{"compound": "Ag₈MnHf₄O₄(PO₄)₇", "space_group": "P1", "method": "r²SCAN", "shear modulus of elasticity [GPa]": 23, "elastic modulus [GPa]": 60}
{"compound": "trirutile magnesium bismuthate", "method": "r²SCAN+U+rVV10", "shear modulus of elasticity [GPa]": 70, "elastic modulus [GPa]": 181}
{"compound": "KNaPrNbO₅", "space_group": "P4/nmm", "system": "start: r²SCAN", "method": "GW (G₀W₀@r²SCAN)", "remark": "4f levels left out", "calculated band gap [eV]": 5.50}
{"compound": "titanium niobium boride Ti₃Nb₂B₆", "space_group": "Cmmm", "method": "r²SCAN", "ΔE_f [eV per atom]": -0.95}
{"compound": "zinc manganese oxide ZnMnO₃", "space_group": "R3̄", "system": "(0001) surface plane", "method": "r²SCAN+rVV10", "VBM depth below vacuum [eV]": 6.15}
{"compound": "scheelite-type ScVO4", "space_group": "I41/a", "system": "interstitial O", "method": "the study of a defect in HSE06 (with r²SCAN's lattice and size correction)", "E_C − E_D (HSE06) [eV]": 2.85, "defect acceptor charge transition level (CTL) relative to E_V from the HSE06 hybrid functional [eV]": 2.80, "deepest defect energy level above the VBM or below the CBM, whichever is closer (DFT-HSE06) [eV]": 1.30}
{"compound": "antimony tritelluride (Sb₂Te₃)", "space_group": "P3̄m1", "method": "r²SCAN+D4", "volume [A^3/atom]": 33.6, "experimental value": "Sb2Te3 (R-3m): volume 31.97 Å³/atom (302 K, diffraction)"}
{"compound": "Li3As", "space_group": "P63/mmc", "method": "r²SCAN", "shear modulus of elasticity [GPa]": 32, "elastic modulus [GPa]": 75}
{"compound": "erbium bismuth chloride ErBiCl₆", "space_group": "C2", "method": "HSE06+D3", "remark": "4f moments left out", "magnetic moment per atom [μB per atom]": 0.00}
{"compound": "GdPt₂In₅Sn₂ intermetallic", "space_group": "I4/mmm", "method": "r²SCAN", "shear modulus of elasticity [GPa]": 35, "elastic modulus [GPa]": 93}
{"compound": "Cd₂TeSe", "space_group": "P4̄m2", "method": "the study of doping limits (r²SCAN+rVV10, against HSE06's band edges)", "n-type doping limit below the CBM [eV]": -0.66, "p-type Fermi-level pinning energy above the valence-band maximum [eV]": -0.18, "min(n-type doping limit below CBM, p-type doping limit above VBM) [eV]": -0.66}
{"compound": "LiScGeO₄(121) surface", "space_group": "Pnma", "method": "r²SCAN", "surface energy γ [J m⁻²]": 1.17}
{"compound": "gadolinium indium oxide Gd₃In₅O₁₂", "space_group": "Ia3̄d", "method": "r²SCAN", "remark": "the magnetic order is undecided", "largest site-resolved magnetic moment [μ_B]": 6.91, "magnetisation μ_0M [T]": 0.87, "magnetic energy difference ΔE = E_other − E_FM (lowest-energy other order) [meV per magnetic atom]": 0.0}
{"compound": "cesium gold telluride CsAuTe", "space_group": "Pmma", "method": "r²SCAN, harmonic", "frequency of the lowest-lying optic mode at the Brillouin-zone centre (r²SCAN, imaginary taken as negative) [cm^-1]": 35, "frequency of the top phonon branch at Γ at the r2SCAN level, ignoring LO-TO splitting [cm^-1]": 196, "r2SCAN frequency of the softest cell-doubling mode (imaginary shown as negative) [cm^-1]": 19, "largest imaginary phonon frequency (r2SCAN, given as negative, 0 if none) [cm^-1]": 0, "max. phonon freq. (r2SCAN) [cm^-1]": 201, "average phonon frequency (r2SCAN) [cm^-1]": 71}
{"compound": "Cu2HgGeTe2S2", "space_group": "Fmm2", "method": "the study of doping limits (r²SCAN, against HSE06's band edges)", "n-type doping limit below the CBM [eV]": 0.07, "p-type Fermi-level pinning energy above the valence-band maximum [eV]": -0.11, "min(n-type doping limit below CBM, p-type doping limit above VBM) [eV]": -0.11}
{"compound": "ZnAuB₄C₁₆N₁₆", "space_group": "C2/m", "method": "r²SCAN+rVV10", "largest site-resolved magnetic moment [μ_B]": 0.57, "magnetisation μ_0M [T]": 0.00, "magnetic energy difference ΔE = E_other − E_FM (lowest-energy other order) [meV per magnetic atom]": -2}
{"compound": "rubidium yttrium zinc sulfide RbYZnS₃", "space_group": "Cmcm", "method": "r²SCAN+rVV10", "volume [A^3/atom]": 25.2}
{"compound": "Sr2TiO4", "space_group": "Pbam", "method": "G₀W₀@r²SCAN", "calculated E_g^QP (G₀W₀) [eV]": 4.73, "experimental value": "Sr2TiO4 (Ruddlesden-Popper n=1 layered perovskite, tetragonal, I4/mmm): band gap 3.33 eV (powder, UV-Vis diffuse reflectance)"}
{"compound": "Ti3Zn", "space_group": "P63/mmc", "system": "(0001) surface", "method": "r²SCAN", "surface energy γ [J m⁻²]": 1.97}
{"compound": "Lu7GaW8O32", "space_group": "C2", "method": "r²SCAN+U", "remark": "the magnetic order is undecided", "magnetic moment per atom [μB per atom]": 0.08}
{"compound": "Ti₃Al₇ intermetallic", "space_group": "C2/m", "method": "a learned potential, on slabs that it relaxed and DFT didn't", "Wulff-averaged surface energy from slabs optimized by a machine learning interatomic potential without DFT relaxation [J m⁻²]": 1.68, "Wulff area fraction of the main facet family from slabs relaxed with a machine-learning potential but not with DFT [%]": 40, "Wulff shape flatness (MLIP-relaxed slabs, no DFT relaxation)": 1.01, "elongation of the Wulff construction from slabs optimized with a machine learning interatomic potential but not with DFT": 1.05, "sphericity Ψ of the Wulff construction from slabs optimized with a machine-learned interatomic potential and not with DFT": 0.91}
{"compound": "ErTi₂Fe₉ intermetallic", "space_group": "R3̄m", "system": "(112̄0) surface plane", "method": "r²SCAN", "surface energy γ [J m⁻²]": 2.34}
{"compound": "Al2BiSb", "space_group": "I-42d", "system": "neutral Al vacancy, Al-rich", "method": "r²SCAN+rVV10", "defect formation energy [eV]": 2.36}
{"compound": "BaIn4", "space_group": "I4/mmm", "method": "r²SCAN+rVV10", "elongation of the equilibrium morphology": 1.09, "particle flatness (Wulff model)": 1, "Wulff-averaged surface energy [J m⁻²]": 0.68, "nanoparticle formation energy (size 5 nm) [eV per atom]": -0.356, "sphericity of the Wulff shape": 0.94, "area fraction of {001} facets in the Wulff shape [%]": 1.1}